Calculated properties

## Li<sub>2</sub>BiAsO<sub>6</sub> in R3
DFT (PBE) results
remark: doubtful: the cell and its end members may not have kept one structure
formation energy referenced to the R-3 phases of LiAsO<sub>3</sub> and LiBiO<sub>3</sub>: 15.97 meV atom⁻¹

## NiAgAl<sub>2</sub> in R3m, (11-20) face, 8.6 Å film
r2SCAN meta-GGA results
remark: doubtful
mean density of states in a window of roughly ±0.2 eV centred on E<sub>F</sub>: 0.557 states/eV per atom

## Sb4Se3Te3 in P2/m
PBE+D3(BJ) results
lattice parameter along the a axis: 7.184 angstrom
b lattice parameter: 4.151 angstrom
lattice parameter c: 9.946 angstrom
crystal density: 6.368 g/cm³
average nearest-neighbor distance: 2.900 angstrom
β angle of the conventional unit cell: 103.3 °

## In2BiGaO6 in R3
WC results
hole effective mass m<sub>h</sub>* harmonically averaged over directions: 1.927 m₀
formation energy referenced to the R3 phases of In<sub>3</sub>GaO<sub>6</sub> and Bi<sub>3</sub>GaO<sub>6</sub>: -2.254 meV atom⁻¹

## Ta<sub>4</sub>BC in I422
DFT (PBEsol) results
remark: doubtful
formation energy referenced to the I4/mcm phases of Ta<sub>2</sub>B and Ta<sub>2</sub>C: 1.263 meV atom⁻¹

## NaCl, (001) film, about 14 Å thick, with K for the outermost Na
DFT (PBEsol) results
CBM depth below vacuum: 0.82 eV

## CdZn2S2Se in P3m1, Li substituting for Cd, 1 in 4
DFT (PBEsol) results
lattice parameter along the a axis: 3.864 angstrom
lattice parameter c: 9.896 angstrom
mean dopant-site bond length (CN = 4): 2.408 angstrom
volumetric strain based on volume per atom: -3.131 %

## Pd, (10-10) film, about 9 Å thick
DFT-LDA results
workfunction: 5.56 eV

## In<sub>2</sub>SbBi in P2<sub>1</sub>/m, (010) face, 7.2 Å film
DFT-LDA results
calculated energy gap: 0.00 eV

## NaBaBi in P-62m, (10-10) face, 22.3 Å film
PBE+D3(BJ) results
CBM depth below vacuum: 2.29 eV

## CrSiTe<sub>3</sub> in R-3, sheet, 1 layer
r²SCAN+D3(BJ) results
CBM depth below vacuum: 4.44 eV

## In<sub>2</sub>AlAs<sub>2</sub>Sb in Imm2, (100) face, 8.5 Å film
PW91 results
CBM depth below vacuum: 3.95 eV

## WMo<sub>3</sub>S<sub>5</sub>Se<sub>3</sub> in Cm
r²SCAN+rVV10 results
calculated maximum gap around the Fermi energy: 0.982 eV
calculated energy gap between occupied and unoccupied states: 0.982 eV

## gamma-GaSe, neutral hydrogen interstitial, 28-atom cell, Ga-rich
PBE+D3(BJ) results
formation energy: 1.54 eV

## B2 ScAl, (110) face, 11.8 Å film
RPBE results
mean density of states in a window of roughly ±0.2 eV centred on E<sub>F</sub>: 0.586 states/eV per atom

## face-centered cubic Pt
RPBE results
volume: 15.9 Å³ per atom
observed: volume 15.08 Å³/atom (diffraction)